Computed values

Within PBEsol, tetragonal ZrO2 (shear strain of +0.75% between the [100] and [001] directions) is found to have a calculated smallest direct gap of 4.132 eV. In experiments on ZrO2 (tetragonal, P42/nmc), the smallest direct gap is 5.87 eV (film, nanostructure, 5 nm layers in Al2O3 nanolaminate, Al2O3 absorption subtracted, optical transmission and reflection).
Within PET-OMAD-S (machine-learned potential), GaAgClBr3 (space group P1, No. 1) is found to have a V/N of 31.5 Å³/atom.
RbTlZn2As2 (space group P-3m1) (on the lattice of RbTlZn2Sb2) was studied in PBEsol, where its ⟨dNN⟩ equals 2.949 angstrom and its As-site bond length averaged over the 3 nearest neighbours equals 2.608 angstrom.
LiAgCrO4 (space group I-4) was studied in r2SCAN, where its electron effective mass m* equals 1.98 m₀.
γ-TeO2 was studied in DD-r2SCANH, where its calculated energy gap equals 5.09 eV. Experimentally, TeO2 (amorphous) has an optical gap of 3.79 eV (bulk glass).
Within rVV10, SiH3F (space group P2_1/c, No. 14) (shear strain of +2.25% between the [001] and [010] directions) is found to have an electron effective mass m* of 0.81 m₀.
Within HSE06, Sc3Ca2O6 (space group C2/m, No. 12) is found to have a formation energy of -3.28 eV atom⁻¹.
C4H9NO4Se (space group Pc, No. 7) (at p = 3 GPa) was studied in HSE06+D3(BJ), where its electron effective mass m* equals 1.80 m₀.
ordered AlP0.2As0.8 (space group R-3m, No. 166) (+2.4% [0001] uniaxial strain) was studied in r2SCAN, where its average transverse strain equals -0.591 %.
Within HSE06+D3(BJ), C10H6F6N2O2 (space group P-1, No. 2) (at p = 6 GPa) (remark: doubtful: the cell isn't fully relaxed) is found to have a calculated smallest direct gap of 4.100 eV and a directionally averaged hole effective mass (harmonic mean) of 2.420 m₀.
Within r2SCAN, Cu9Mn2Sb (space group P4/mmm, No. 123) is found to have a N(E) within ~0.4 eV of EF of 0.337 states/eV per atom, a spin polarisation near the Fermi level of -26.72 % and a maximum site-projected spin moment of 3.975 μ_B.
In2Ga2PSb3 (space group R-3m) was studied in r2SCAN+D3(BJ)-ATM (remark: doubtful), where its N(E) within ~0.2 eV of EF equals 0.483 states/eV per atom.
Within PBEsol, Ca3Al3Ge2NbO14 (space group P321, No. 150) (remark: doubtful) is found to have a directionally averaged hole effective mass (harmonic mean) of 2.563 m₀.
Within r2SCAN, ordered Cu2Al0.5In0.5S3 (space group Cm, No. 8) (-2% [001] uniaxial strain) is found to have a calculated energy gap of 0.00 eV.
Within vdW-DF-cx, GaCu3Te4 (space group I-42m, No. 121) is found to have a N(E) within ~0.2 eV of EF of 0.609 states/eV per atom.
C2H4O2SSe (space group Pc, No. 7) was studied in PBEsol, where its directionally averaged hole effective mass (harmonic mean) equals 1.658 m₀.
AlHfZr4N6 (space group C2/m, No. 12) was studied in HSE06, where its N(E) within ~0.4 eV of EF equals 0.207 states/eV per atom.
Within PBEsol, Al5NbTi2 (space group I4/mmm, No. 139) is found to have a K0 of 126 GPa.
Within r2SCAN, NbIrSi (space group Pnma) is found to have a V/N of 14.8 Å³/atom. In the lab, NbIrSi (Pnma) shows a volume of 14.76 Å³/atom (diffraction).
Within r2SCAN, Cu4AgNi2 (space group Imm2, No. 44) is found to have a V/N of 12.0 Å³/atom.
Within LDA, Pd3Al (space group Pm-3m, No. 221) (remark: doubtful: it includes the strain energy of another functional's geometry) is found to have a formation energy of -0.62 eV atom⁻¹.
Ba3As2Sb (space group P-62m) (-2.4% biaxial strain in the (10-10) plane) was studied in PBEsol, where its V/N equals 36.5 Å³/atom.
Ti4BC (space group Imma) was studied in AM05, where its N(E) within ~0.4 eV of EF equals 0.706 states/eV per atom.
BiAu2Sr2 (space group Cmmm, No. 65) was studied in HSE06, where its formation energy equals -0.81 eV atom⁻¹.